Crystal	Symmetry	Case	Functional	Result	observed
rock-salt LaO	Fm-3m	no spin	r2SCAN	bulk modulus 135 GPa	-
Mn2GeO4	I-42d	-	r2SCAN	bulk modulus 105 GPa	Mn2GeO4 (olivine, Pnma): bulk modulus 123 GPa (powder, 300 K, high-pressure synchrotron x-ray diffraction)
FeF3	P21/m	-	r2SCAN+U	bulk modulus 28 GPa	FeF3 (R-3c): bulk modulus 12 GPa (powder, high-pressure energy-dispersive X-ray diffraction)
AlInSrO4	P4122	-	r2SCAN	volume 13.0 Å³/atom	-
NiPd2Cu	I4/mmm	-	r2SCAN	density 10.62 g/cm³; energy above competing phases 32 meV/atom; cohesive energy 4.22 eV/atom; states at Fermi level 0.59 per eV per atom	-
SnZrNiO6	P21/c	-	r2SCAN+U+rVV10	volume 11.4 Å³/atom	-
AlKSiAs2	P63mc	-	r2SCAN+rVV10	magnetic moment 0.00 μB/atom	-
AlOsReTa	F-43m	-	r2SCAN	volume 15.1 Å³/atom	-